According to MACE-MPA-0+D3(BJ) (machine-learned potential), rhombohedral perovskite potassium niobate has a ΔH_f of -2.7 eV per atom. When KNbO3 (orthorhombic perovskite, Amm2) is measured, the formation enthalpy is -1336 kJ/mol (powder, 298 K, oxide melt solution calorimetry with thermochemical cycle).
At the LDA level, orthorhombic intermetallic MgZrZnSn (Pmmm) shows a density of states within about 0.2 eV of the Fermi energy of 0.379 states/eV per atom and a mean Fermi speed of 6.168 10⁵ m/s.
At the LDA level, Zn3S2Se (Pmn21) shows a calculated energy gap of 1.5 eV.
At the PET-MAD-S 1.6 (machine-learned potential) level, tetragonal KAcSnPbSe₄ (I4̄m2) shows a ΔH_f of -1.3 eV per atom.